According to AM05, BaSrZr2O6 (space group Pmm2) has a calculated smallest direct gap of 3.485 eV. At the SevenNet-l3i5+D3(BJ) (machine-learned potential) level, ordered Mg₀.₇₅Zn₀.₂₅O (space group P4/mmm) shows an energy relative to the C2/m structure of 2.18 meV/atom. According to GGA-PBEsol, ordered Hg₀.₅Cd₀.₅S₀.₅Te₀.₅ (space group R3m) has a volume of 29.4 Å³ per atom. At the MACE-MPA-0 (machine-learned potential) level, ordered W₀.₁₂₅Mo₀.₈₇₅ (space group P2/m) shows a bulk modulus of 317 GPa. At the GGA-PBE level, NiSi2 (space group Fm-3m) (at 8 GPa) shows a density of states within about 0.2 eV of the Fermi level of 0.293 states/eV per atom, a mean Fermi velocity of 6.563 10⁵ m/s, a Drude plasma energy (mean over directions) of 5.527 eV and a resistivity times mean free path, ρλ (mean over directions) of 12.91 10⁻¹⁶ Ω m². In experiments on NiSi2 (Fm-3m) at ambient pressure, the plasma energy is 4.6 eV. At the HSE06@PBE level, a free-standing 2D crystal of ordered Mo₀.₂₅W₀.₇₅Se₂ (+2% in-plane biaxial strain) shows an electron affinity of 3.67 eV. According to MACE-MPA-0 (machine-learned potential), ordered Cd₀.₅Zn₀.₅S (space group P-4m2) (chemically ordered, P222) has an energy relative to the P-4m2 order of 0.000 meV/atom. According to GGA-PBE, ordered Zr₀.₅Ti₀.₅TaSi (space group Amm2) (remark: doubtful: it includes the strain energy of another functional's geometry) has a formation energy of -0.23 eV per atom. At the MACE-MPA-0 (machine-learned potential) level, Ba₈As₄OH₂ (space group I4/mmm) (remark: without LO-TO splitting) shows a highest zone-center phonon frequency of 960 cm⁻¹. At the GGA-PBE level, cuprite cuprous oxide shows a calculated band gap of 0.37 eV. Experimentally, Cu2O (Pn-3m) has a band gap of 2.1 eV (direct). At the GGA-PBEsol level, ordered Hg₀.₅Zn₀.₅Te (space group P-4m2) shows a volume of 31.0 Å³ per atom. At the GGA-PBEsol level, Li6BiAs (space group P4/mmm) shows a mean electron effective mass of 0.36 electron masses. At the GGA-PBE level, HfWO5 (space group I4mm) (at 20 GPa) shows a volume of 14.2 Å³ per atom. At the GGA-PBE level, intermetallic LuYCo₄ (space group F-43m) ([110] axis strained uniaxially by +1%) shows a volume of 15.0 Å³ per atom. At the optB88-vdW level, GaAlNAs (space group P3m1) (remark: doubtful: it includes the strain energy of another functional's geometry) shows a formation energy of -0.42 eV per atom. According to PET-OMat-S (machine-learned potential), ordered Ge₀.₅Si₀.₅O₂ (space group P-42₁m) ((100)-plane biaxial strain: +1.2%) has a volume of 9.0 Å³ per atom. According to r²SCAN, the hafnium tantalum carbide Hf₂Ta₃C₅ (space group R-3m) has a density of states within about 0.2 eV of the Fermi level of 0.247 states/eV per atom. At the GGA-PBEsol level, the hafnium tin oxide HfSnO₄ (space group Cmmm) ((010)-plane biaxial strain: +1.6%) shows an energy relative to the unstrained cell of 10.10 meV/atom and a mean in-plane stress, positive in tension of 8.286 GPa. According to GGA-PBEsol, Ge₂BiSbSe₅ (space group R3m) ((0001)-plane biaxial strain: -0.5%) has a calculated band gap of 0.00 eV. At the PBEsol+D3(BJ) level, In2GaAlO6 (space group P-6m2) shows a hole mass (harmonic mean over directions) of 1.767 m_e. At the GGA-PBE level, the tantalum niobium silicide Ta₂NbSi₆ (space group C222) ((100)-plane biaxial strain: +1.6%) shows a lattice constant a of 4.779 Å, a lattice constant b of 8.469 Å, a lattice constant c of 6.712 Å, a density of 7.621 g/cm³, a mean distance to the nearest neighbour of 2.620 Å and a shortest distance from Si to its first shell of neighbours of 2.604 Å. At the GGA-PBE level, intermetallic Ni₃AgAl₄ (space group Cmmm) (in the Ni₃AgZn₄ lattice) shows a density of states within about 0.2 eV of the Fermi level of 0.350 states/eV per atom. At the GGA-PBEsol level, intermetallic MnFe₂Co₄Ni₅ (space group Pmmm) ([001] axis strained uniaxially by +2.4%) (remark: doubtful) shows an energy relative to the unstrained cell of 3.020 meV/atom. At the MACE-MPA-0 (machine-learned potential) level, Rb2Ag8Te3Se3 (space group Pmm2) shows a formation energy of -0.33 eV per atom.